Calculated properties

Task: estimate the DFT (PBE) result for Pd incorporated on the Ni sublattice (PdNi) in Fe6 Ni1 Pt1 (Fm3̄m) (substitution level 1/4).
Answer: density of states within about 0.4 eV of the Fermi level 1.115 states/eV per atom, spin polarisation near the Fermi level -54.79 %, net spin moment of the cell 67.54 μB and largest spin moment on one atom 2.700 μB

Q: What does DFT (PBEsol) give for a neutral Ca monovacancy (VCa) in Ca1 Cd1 O2 (P4̄m2) (simulation box of 32 atoms)?
A: The computed widest gap near the Fermi level is 1.289 eV and the computed gap between filled and empty levels is 0.000 eV.
Experiment gives undoped Cd0.5Ca0.5O (alloy, Fm-3m) an optical gap of 2.83 eV.

Task: estimate the PBE+D3(BJ) result for a sheet of In2SeS (P-3m1) (2 layers).
Answer: electron affinity 4.8 eV

Q: What does r2SCAN+D3(BJ) give for Cl2 Cu2 P2 W1 (Fmm2)?
A: The hole mass (harmonic mean over directions) is 0.796 m_e.